r2SCAN predicts that full-Heusler Ru2MnSb has a largest atomic moment of 3.85 μB, a magnetisation of 0.00 T, a size of the spin polarisation at Fermi level of 0.00 % and a lead of parallel spins over the best other order of -13 meV per magnetic atom. Experimentally, it has an ordered moment of 4.4 μB (for Mn, neutron diffraction). r2SCAN predicts that Sr4CuO6 [C2/c] has a largest atomic moment of 0.39 μB, a magnetisation of 0.00 T and a lead of parallel spins over the best other order of -2 meV per magnetic atom. r2SCAN gives TaAsS2 [P-3m1] (remark: the magnetic order is undecided) a largest atomic moment of 0.30 μB, a magnetisation of 0.09 T, a size of the spin polarisation at Fermi level of 59 % and a lead of parallel spins over the best other order of 0.0 meV per magnetic atom. r2SCAN+rVV10 gives Hg32Be7TcSe40 [P-4] a largest atomic moment of 3.04 μB, a magnetisation of 0.00 T, a size of the spin polarisation at Fermi level of 0.00 % and a lead of parallel spins over the best other order of -8 meV per magnetic atom. r2SCAN gives V4Rh16Zn19Ge [Pm] (remark: the magnetic order is undecided) a largest atomic moment of 0.29 μB, a magnetisation of 0.00 T, a size of the spin polarisation at Fermi level of 0.00 % and a lead of parallel spins over the best other order of -2 meV per magnetic atom. r2SCAN predicts that Mn3Fe2Si3 [P63/mcm] has a largest atomic moment of 3.21 μB, a magnetisation of 1.54 T, a size of the spin polarisation at Fermi level of 21 % and a lead of parallel spins over the best other order of 18 meV per magnetic atom. r2SCAN gives orthorhombic lanthanum ferrite [Pnma] a largest atomic moment of 3.80 μB, a magnetisation of 0.00 T and a lead of parallel spins over the best other order of -311 meV per magnetic atom. In the lab, LaFeO3 (Pnma) shows an ordered moment of 4.6 μB (for Fe) and a saturation magnetisation of 0.00829 T (orthoferrite (perovskite), 298 K, weak net moment of canted antiferromagnet). r2SCAN predicts that Fe10BeZn [P4/mmm] has a largest atomic moment of 2.82 μB, a magnetisation of 2.19 T, a size of the spin polarisation at Fermi level of 45 % and a lead of parallel spins over the best other order of 47 meV per magnetic atom. r2SCANh gives Sr2Ce2O5 [Cmcm] (remark: the magnetic order is undecided) a largest atomic moment of 0.93 μB, a magnetisation of 0.15 T and a lead of parallel spins over the best other order of -1 meV per magnetic atom. r2SCAN predicts that ZrNS [R-3m] (remark: the magnetic order is undecided) has a largest atomic moment of 0.17 μB, a magnetisation of 0.07 T, a size of the spin polarisation at Fermi level of 12 % and a lead of parallel spins over the best other order of 1.1 meV per magnetic atom. r2SCAN+U predicts that Na15W4O20 [P-1] (remark: the magnetic order is undecided) has a largest atomic moment of 0.58 μB. r2SCAN gives MnFe3BAs2 [P42/m] a largest atomic moment of 3.00 μB, a magnetisation of 1.34 T, a size of the spin polarisation at Fermi level of 32 % and a lead of parallel spins over the best other order of 62 meV per magnetic atom. r2SCAN0 gives Ba24AuZr5O36 [P1] (remark: the magnetic order is undecided) a largest atomic moment of 0.87 μB and a magnetisation of 0.01 T. r2SCAN+rVV10 gives MnPd3Te8 [C2/m] (remark: the magnetic order is undecided) a largest atomic moment of 3.72 μB, a magnetisation of 0.00 T, a size of the spin polarisation at Fermi level of 0.00 % and a lead of parallel spins over the best other order of -2 meV per magnetic atom. r2SCAN gives TiW4C5 [Amm2] (remark: the magnetic order is undecided) a largest atomic moment of 0.20 μB, a magnetisation of 0.09 T and a size of the spin polarisation at Fermi level of 8 %. r2SCAN gives Pt7Al [P4/mbm] (remark: the magnetic order is undecided) a largest atomic moment of 0.20 μB, a magnetisation of 0.06 T, a size of the spin polarisation at Fermi level of 13 % and a lead of parallel spins over the best other order of -1 meV per magnetic atom. r2SCAN predicts that Eu4MgC3P2 [C2] (remark: the magnetic order is undecided) has a largest atomic moment of 6.72 μB, a magnetisation of 1.60 T, a size of the spin polarisation at Fermi level of 100 % and a lead of parallel spins over the best other order of 2 meV per magnetic atom. r2SCAN+rVV10 predicts that Sr5NiBi2 [Pbam] has a largest atomic moment of 0.20 μB, a magnetisation of 0.00 T, a size of the spin polarisation at Fermi level of 0.00 % and a lead of parallel spins over the best other order of -13 meV per magnetic atom. r2SCAN predicts that V5As2Se2 [C2/m] has a largest atomic moment of 1.44 μB, a magnetisation of 0.00 T and a size of the spin polarisation at Fermi level of 0.00 %. r2SCAN gives CsTi3W6Si18N36 [P-6m2] (remark: the magnetic order is undecided) a largest atomic moment of 0.23 μB, a magnetisation of 0.04 T and a size of the spin polarisation at Fermi level of 8 %. r2SCAN gives RuNbO4 [Pbcn] a largest atomic moment of 0.63 μB, a magnetisation of 0.00 T and a lead of parallel spins over the best other order of -6 meV per magnetic atom. r2SCAN+rVV10 gives K2Pt [I4/mcm] (remark: the magnetic order is undecided) a largest atomic moment of 0.07 μB, a magnetisation of 0.03 T and a size of the spin polarisation at Fermi level of 23 %. r2SCAN predicts that CoGeAs [P21/c] (remark: the magnetic order is undecided) has a largest atomic moment of 0.48 μB, a magnetisation of 0.00 T, a size of the spin polarisation at Fermi level of 0.00 % and a lead of parallel spins over the best other order of 0.0 meV per magnetic atom. r2SCAN gives Co3Ir [P-1] a largest atomic moment of 2.01 μB, a magnetisation of 1.46 T, a size of the spin polarisation at Fermi level of 45 % and a lead of parallel spins over the best other order of 26 meV per magnetic atom. r2SCANh predicts that Ag7RhP8N16 [P2] (remark: the magnetic order is undecided) has a largest atomic moment of 1.43 μB, a magnetisation of 0.00 T and a lead of parallel spins over the best other order of -1 meV per magnetic atom. r2SCAN gives Mn2WAl [Fm-3m] a largest atomic moment of 3.23 μB, a magnetisation of 1.05 T, a size of the spin polarisation at Fermi level of 4 % and a lead of parallel spins over the best other order of 117 meV per magnetic atom. r2SCAN gives CeY2Nb3O12 [C2/c] (remark: the magnetic order is undecided) a largest atomic moment of 0.93 μB, a magnetisation of 0.05 T and a lead of parallel spins over the best other order of 0.0 meV per magnetic atom. r2SCAN gives Na8GdGa6Ge5O24(CH4)(BH4) [P2] (remark: the magnetic order is undecided) a largest atomic moment of 6.80 μB. r2SCAN predicts that LiAg24Ca7F48 [Cm] (remark: the magnetic order is undecided) has a largest atomic moment of 0.52 μB, a magnetisation of 0.01 T and a lead of parallel spins over the best other order of -2 meV per magnetic atom. r2SCAN+U predicts that triclinic copper tungstate has a largest atomic moment of 0.68 μB, a magnetisation of 0.00 T and a lead of parallel spins over the best other order of -14 meV per magnetic atom. Experiment gives CuWO4 (P-1) an ordered moment of 0.67 μB (triclinic cuproscheelite, for Cu). r2SCAN predicts that Mn4Al4Ge [P4/nmm] (remark: the magnetic order is undecided) has a largest atomic moment of 3.15 μB, a magnetisation of 0.00 T, a size of the spin polarisation at Fermi level of 0.00 % and a lead of parallel spins over the best other order of -35 meV per magnetic atom. SCAN predicts that Sc3O [P-3m1] (remark: the magnetic order is undecided) has a largest atomic moment of 0.44 μB, a magnetisation of 0.11 T, a size of the spin polarisation at Fermi level of 1 % and a lead of parallel spins over the best other order of -3 meV per magnetic atom.